{"compound": "Cu4In3AlO8", "space_group": "P2/m", "system": "at 4 GPa", "method": "PET-OMat-S (machine-learned potential)", "volume per atom [Å³ per atom]": 12.8}
{"compound": "L10 FeNi", "space_group": "P4/mmm", "method": "DFT (PBE)", "volume per atom [Å³ per atom]": 11.3, "observed": "volume 11.49 Å³/atom (diffraction)"}